Benchmark for C3H8ClNO2 (P21/c)

### Volume
| source | value | notes |
|---|---|---|
| lab | 9.67 Å³/atom | 150 K, diffraction |
| lab | 9.75 Å³/atom | 173 K, diffraction |
| r²SCAN+rVV10 | 9.18 Å³/atom | calculated |